| Formula | Space group | Case | Functional | Remark | Result | experiment |
|---|---|---|---|---|---|---|
| W₂GeSi₃(010) surface | Amm2 | 4.6 Å film | GGA-PBEsol | - | average nearest-neighbor distance 2.551 Å; distance between the top and bottom atomic planes of the slab 3.083 Å; minimum interatomic distance 2.525 Å | - |
| zinc-blende gallium(III) phosphide(110) surface | - | 11.7 Å film | GGA-PBE | - | EA 4.12 eV | electron affinity = 3.74 eV ((110) face, photoemission ionisation energy less the band gap) |
| SnGe₃Sb₄ | P-3m1 | - | PET-OMAD-S (machine-learned potential) | doubtful: the cell and its end members may not have kept one structure | mixing energy relative to GeSb and SnSb in the P63/mmc structure 3.734 meV atom⁻¹ | - |
| hcp Zn | P63/mmc | (10-10) surface, 13.8 Å film | GGA-PBE | - | surface energy 0.59 J/m2 | Zn (P63/mmc): mean surface energy = 0.83 J/m² (solid-vapor, at the melting point) |
| Al2SeS | - | sheet | GGA-PBE | - | ionisation energy 5.97 eV | - |
| rubidium cadmium bromide (RbCdBr₃) | Pm-3m | - | r²SCAN | - | Voigt–Reuss–Hill shear modulus 13.32 GPa; Hill-averaged Young's modulus 34.73 GPa; elastic modulus C11 54.00 GPa; elastic modulus C12 17.30 GPa; elastic modulus C44 10.72 GPa; Poisson's ratio (Voigt–Reuss–Hill average) 0.304 | - |
| InVC2 | R3m | (11-20) surface, 10.2 Å film | PET-OMat-S (machine-learned potential) | - | surface energy 1.35 J/m2 | - |
| Ta₅NbN₆ | Pmm2 | carbon at the nitrogen position (site 3 of 4), 1 in 12 | r²SCAN | - | electronic density of states near the Fermi level (within about 0.4 eV) 0.232 states/eV per atom | - |